{"formula": "In3ZnBa", "sg": "I4mm", "xc": "MACE-MPA-0 (machine-learned potential)", "V/N [Å^3/atom]": 28.3}
{"formula": "SiSn", "sg": "R-3m", "case": "+0.5% uniaxial strain along [0001]", "xc": "DFT-PBEsol", "V/N [Å^3/atom]": 26.7}
{"formula": "Al2Sn2Se3S", "sg": "Fmm2", "xc": "DFT (r2SCAN)", "V/N [Å^3/atom]": 25.8}
{"formula": "CsC8", "sg": "P6/mmm", "xc": "DFT-PBEsol", "V/N [Å^3/atom]": 14.0}
{"formula": "ZnRb3F6", "sg": "P-1", "xc": "DFT-PBEsol", "V/N [Å^3/atom]": 18.1}
{"formula": "Li2TeIBr5", "sg": "Cm", "case": "+2% [100] uniaxial strain", "xc": "HSE06+D3", "V/N [Å^3/atom]": 30.2}
{"formula": "SnVHfS6", "sg": "R3", "xc": "vdW-DF2", "V/N [Å^3/atom]": 24.0}
{"formula": "Ag5Sr", "sg": "F-43m", "xc": "hybrid DFT (HSE06)", "V/N [Å^3/atom]": 21.6, "experiment": "Ag5Sr (P6/mmm): volume = 21.47 Å³/atom (diffraction)"}
{"formula": "Al2CoY", "sg": "Cmcm", "case": "+1% [100] uniaxial strain", "xc": "r²SCAN+SOC", "V/N [Å^3/atom]": 17.7}
{"formula": "YInGa2N4", "sg": "I-4", "xc": "PET-MAD-S 1.6 (machine-learned potential)", "V/N [Å^3/atom]": 13.9}
{"formula": "Ti5Mg", "sg": "P-6m2", "case": "at a pressure of 10 GPa", "xc": "MACE-MPA-0 (machine-learned potential)", "V/N [Å^3/atom]": 16.7}
{"formula": "BaMgPF", "sg": "P4/nmm", "xc": "rev-vdW-DF2", "V/N [Å^3/atom]": 22.6}